Calculated properties

[r²SCAN+D3(BJ)] TiV (space group Cmmm, #65): total density of states (TDOS) at E_F = 1.921 states/eV per atom, avg. Fermi velocity v_F = 3.095 10⁵ m/s
[GGA-PBEsol] Sc3In2AlN6 (space group C2/m, #12), under biaxial strain of -1.6% in the (001) plane: lattice constant a = 10.37 Å, unit-cell edge length b = 3.123 Å, c = 8.977 Å, D_calc = 5.993 g/cm³, mean nearest-neighbor separation = 2.169 Å, shortest N nearest-neighbour distance = 2.096 Å
[GGA-PBEsol] SrAl2Si2 (space group P-3m1): density of electronic states g(E) within roughly 0.2 eV on either side of the Fermi level = 0.151 states/eV per atom, direction-averaged ω_p = 2.099 eV, c-axis unscreened plasma energy = 1.409 eV, directionally averaged resistivity–mean free path product = 57.59 10⁻¹⁶ Ω m², basal-plane resistivity scaling figure of merit (ρ_0λ) = 47.51 10⁻¹⁶ Ω m², ρ_0 × λ (∥ c) = 100.0 10⁻¹⁶ Ω m²
[MACE-MPA-0 (machine-learned potential)] ScBiAl2O6 (space group R3, #146): VRH shear modulus G = 67.97 GPa, modulus of elasticity (Hill average) = 178.4 GPa, elastic constant C11 = 277.4 GPa, elastic constant C12 = 128.2 GPa, elastic constant C13 = 96.23 GPa, elastic constant C33 = 242.2 GPa
[GGA-PBE] ScLuTi2O6 (space group P-3m1, #164): density of electronic states g(E) within roughly 0.2 eV on either side of the Fermi level = 0.462 states/eV per atom, electron spin polarization in an energy window around E_F = 57.29 %, maximum local spin moment = 0.449 μB
[RPBE] NaLaHfTiO6 (space group F-43m, #216): calculated E_g = 2.54 eV
[rSCAN] CuAu-ordered In0.5Ga0.5P (remark: doubtful: it includes the strain energy of another functional's geometry): ΔE_f = -0.42 eV atom⁻¹
[GGA-PBE] Zr3Ti2N5 (space group C2/m), -1.5% biaxial strain in the (100) plane: average volume per atom = 11.0 Å3/atom
[HSE06@PBE] HgZnSSe (space group R3m), -1.5% biaxial strain in the (0001) plane: calculated minimum direct band gap = 1.210 eV
[GGA-PBE] zinc-blende ZnTe: average volume per atom = 29.3 Å3/atom; vs experimental value: volume 28.22 Å³/atom (diffraction)
[r²SCAN] tantalum pentoxide (space group Cmmm, #65) (remark: doubtful: it includes the strain energy of another functional's geometry): ΔE_f = -3.09 eV atom⁻¹; vs experimental value: Ta2O5 (phase not stated): formation enthalpy -2040 kJ/mol (298 K)
[HSE] Zr3Mo2CrN6 (space group P3m1, #156) (remark: not the ground state): net magnetization = 0.19 Bohr magnetons per atom
[revTPSS] Zr3WGe3Si5 (space group P2, #3), sheared by +2.25% between the [010] and [100] axes: calculated E_g = 0.00 eV
[PET-OMat-S (machine-learned potential)] Ti2Ni2GeSi (space group P2_1/m, #11), under biaxial strain of -0.5% in the (010) plane: average volume per atom = 13.5 Å3/atom
[SevenNet-0 (machine-learned potential)] Y2LuScO6 (space group P3m1, #156), under biaxial strain of +0.75% in the (0001) plane: strain energy = 1.244 meV/atom, avg. in-plane stress (+ = tension) = 2.002 GPa
[GGA-PBEsol] wurtzite cadmium selenide (space group P6_3mc, #186) (remark: without LO-TO splitting): ω_max(Γ) = 184 cm-1
[PET-OMAD-S (machine-learned potential)] CdZn5Se6 (space group P3m1, #156): average volume per atom = 23.3 Å3/atom
[PBEsol+D3(BJ)] litharge (lead(II) oxide): average volume per atom = 18.4 Å3/atom; vs experimental value: volume 19.84 Å³/atom (diffraction)
[GGA-PBEsol] cesium hexafluorobromate (space group R-3, #148): lowest ω_opt(Γ) (< 0 if imaginary) = 43.19 cm-1, one-third of the trace of the high-frequency dielectric tensor = 2.400, zero-frequency electronic refractive index (directional average) = 1.549, optical anisotropy Δn (n_e − n_o) = 0.022
[LDA (VWN)] CrTaS4 (space group P-6m2, #187), at 2 GPa: calculated E_g = 0.00 eV
[GW (G0W0 from PBE)] ordered Si0.5Ge0.5 (space group P3m1, #156): calculated minimum direct band gap = 1.339 eV
[rev-vdW-DF2] BN (space group Fm-3m): average volume per atom = 5.4 Å3/atom; vs experimental value: BN (F-43m): volume 5.91 Å³/atom (diffraction)
[B3LYP] anatase-type zirconia (space group I4_1/amd, #141): calculated E_g = 5.89 eV; vs experimental value: ZrO2 (phase not stated): band gap 5.8 eV (gate oxide)
[r²SCAN] Sr2ZrLaO6 (space group Fm-3m): density of electronic states g(E) within roughly 0.2 eV on either side of the Fermi level = 0.682 states/eV per atom
[GGA-PBE] FeNiB (space group Fmmm), -1% biaxial strain in the (010) plane: density of electronic states g(E) within roughly 0.2 eV on either side of the Fermi level = 0.798 states/eV per atom, electron spin polarization in an energy window around E_F = -13.94 %, maximum local spin moment = 1.795 μB, strain energy = 2.807 meV/atom, avg. in-plane stress (+ = tension) = -4.574 GPa
[GFN1-xTB (tight binding)] Ge2Si (space group I-4m2, #119), +2% (110) biaxial strain, out-of-plane dimension fixed (remark: doubtful: the gap is so narrow that the bands may be inverted): effective mass of electrons = 0.32 m_0
[PBE+D3(BJ)] CdZn3S2Te2 (space group Amm2, #38), ordered Ima2 structure: ΔE_f = -0.56 eV atom⁻¹
[GGA-PBEsol] Al2NP (space group P3m1, #156), under biaxial strain of -1% in the (0001) plane: lowest ω_opt(Γ) (< 0 if imaginary) = 145.4 cm-1
[r²SCAN] Zr3HfO8 (space group P4/mmm), at 6 GPa: calculated E_g = 3.93 eV
[PW91] zero-dimensional perovskite tetracesium lead hexabromide: average volume per atom = 45.3 Å3/atom; vs experimental value: volume 42.84 Å³/atom (diffraction)
[AM05] RbLiTa2O6 (space group Fm-3m, #225), at 7.5 GPa (remark: doubtful): direction-averaged hole mass m_h (harmonic mean) = 1.442 m_0
[rev-vdW-DF2] WVS2Se2 (space group P3m1, #156), under biaxial strain of -1.2% in the (0001) plane: lattice constant a = 3.199 Å, c = 12.53 Å, D_calc = 6.833 g/cm³, mean nearest-neighbor separation = 2.420 Å, shortest W nearest-neighbour distance = 2.414 Å, largest W–ligand distance in the first coordination shell = 2.535 Å